Within TASK, ordered In0.5Ga0.5N [#156] (pressurized to 6 GPa) is found to have a calculated VBM–CBM gap of 1.3 eV. As measured, In0.5Ga0.5N (alloy, wurtzite, P63mc) has a band gap of 1.75 eV (film, 295 K, optical absorption).
LaCN2I [#11] was studied in PBEsol, where its static dielectric constant equals 15.
Within HSE06, δ′-NbN (ε_biax = +0.5% in the (11-20) plane) is found to have a calculated VBM–CBM gap of 0.0 eV. In experiments on unstrained NbN (Fm-3m), the band gap is 0 eV (a metal, no gap).
Within LDA, CaAg3Si2 [#65] is found to have a mean density of states in a window of roughly ±0.2 eV centred on EF of 0.298 states/eV per atom.